Task: estimate the r²SCAN result for batisite (Na₂BaTi₂Si₄O₁₄) in Ima2, no. 46.
Answer: volume 13 Å³/atom
When it is measured, the volume is 12.68 Å³/atom (diffraction).

Task: estimate the r2SCAN+U result for NiFeVO₅ in C2/c, no. 15.
Answer: net moment 0.0 μB/atom

Task: estimate the HSE06 result for KBeNbO4 in P63.
Answer: computed band gap 6.1 eV

Task: estimate the r²SCAN result for Dy₂S₃ in R32, no. 155.
Answer: energy of formation -2.3 eV/atom